Calculated properties

Compound  Space group  Functional  Remark  Result  experiment
LuTlSe$_{2}$  R$\bar{3}$m  r2SCAN+rVV10  -  density 8.09 g/cm^3; E$_{compound}$ − E$_{competing}$ phases -74 meV atom⁻¹; energy of cohesion 4.61 eV atom⁻¹  -
InMg$_{2}$AgS$_{4}$  Cm  perturbation theory (r2SCAN)  -  ε$_{∞}$ used in AMSET 5.0  -
K$_{2}$MgC$_{2}$O$_{6}$  R$\bar{3}$m  DFT (r2SCAN)  -  density 2.80 g/cm^3; E$_{compound}$ − E$_{competing}$ phases -12 meV atom⁻¹; energy of cohesion 5.30 eV atom⁻¹  density = 2.671 g/cm³ (single crystal)
orthorhombic PtSi  -  r2SCAN, from the Fermi surface  -  directionally averaged Drude plasma energy 4.84 eV  PtSi (Pnma): plasma energy = 3.69 eV (film, IR ellipsometry)
Pt$_{3}$Sc$_{2}$Si$_{2}$  Pbam  DFT (r2SCAN)  -  root mean square Fermi velocity 3.59 10⁵ m/s  -
double perovskite NbLa$_{2}$LiO$_{6}$  -  DFT (r2SCAN)  -  formation energy per atom -3.3 eV atom⁻¹  -
α-Li$_{2}$O  -  DFT (r2SCAN)  -  magnetic moment 0.0 μB per atom  -
ScSr$_{2}$SbO$_{6}$  Fm$\bar{3}$m  DFT (r2SCAN)  -  density 5.55 g/cm^3; E$_{compound}$ − E$_{competing}$ phases 14 meV atom⁻¹; energy of cohesion 5.67 eV atom⁻¹  ScSr2SbO6 (tetragonal): density = 5.49 g/cm³
MgKAs  P6$_{3}$/mmc  r2SCAN+rVV10  -  minimum optical vibrational frequency 62 cm^-1; highest optical phonon frequency for q → 0 including the nonanalytic term 349 cm^-1; vibrational frequency of potassium moving in phase with its own copies 109.5 cm^-1  -
L10 ZnPt  P4/mmm  DFT (r2SCAN)  -  V/N 14 Å³ per atom  volume = 14.40 Å³/atom (diffraction)
BeZn$_{3}$Te$_{4}$  P$\bar{4}$3m  r2SCAN+rVV10  without LO-TO splitting  highest phonon wavenumber at q = 0 (without LO–TO splitting) 419 cm^-1  -
LiBeAs  P4/nmm  DFT (r2SCAN)  -  density 3.49 g/cm^3; E$_{compound}$ − E$_{competing}$ phases -121 meV atom⁻¹; energy of cohesion 3.33 eV atom⁻¹  density = 3.41 g/cm³ (ZrSiS type, single crystal)
AlZrAu$_{2}$  Fm$\bar{3}$m  DFT (r2SCAN)  -  magnetic moment 0.0 μB per atom  -
InTi  P4/mmm  DFT-PBEsol  -  logarithmic average phonon frequency ω$_{log}$ 19.0 meV; λ$_{ep}$⟨(ħω)²⟩ 116 meV²  -
LuRbTe$_{2}$  R$\bar{3}$m  r2SCAN+rVV10  -  formation energy per atom -1.6 eV atom⁻¹  -
ZnCuYP$_{2}$  P3m1  hybrid DFT (HSE06)  -  calculated min. direct gap 1.39 eV  -
tetragonal BeHgTe2  No. 122  r2SCAN, of the electrons alone  -  n 3.085; birefringence δ 0.164  -
TlPt$_{5}$Si  P4/mmm  r2SCAN, from the Fermi surface  -  directionally averaged Drude plasma energy 4.48 eV  -
CuZn3  P63/mmc  DFT (r2SCAN)  -  magnetic moment 0.0 μB per atom  -
La2CCl  R-3m  DFT (r2SCAN)  -  density 5.70 g/cm^3; E$_{compound}$ − E$_{competing}$ phases -39 meV atom⁻¹; energy of cohesion 5.46 eV atom⁻¹; N(E$_{F}$) 0.41 per eV per atom  -
NaSbSe2  R-3m  r2SCAN+rVV10  -  density 4.95 g/cm^3; E$_{compound}$ − E$_{competing}$ phases 24 meV atom⁻¹; energy of cohesion 3.06 eV atom⁻¹  NaSbSe2 (β, NaCl type, high-temperature modification, Fm-3m): density = 4.68 g/cm³ (directly measured, not X-ray density)
GaCs$_{3}$F$_{6}$  Fm$\bar{3}$m  hybrid DFT (HSE06)  -  calculated bandgap 8.1 eV  -
CdAgNaS$_{2}$  P3m1  DFT (r2SCAN)  -  density 4.68 g/cm^3; E$_{compound}$ − E$_{competing}$ phases 26 meV atom⁻¹; energy of cohesion 2.93 eV atom⁻¹  -
BeHfSi  P6$_{3}$/mmc  DFT (r2SCAN)  -  formation energy per atom -0.7 eV atom⁻¹  -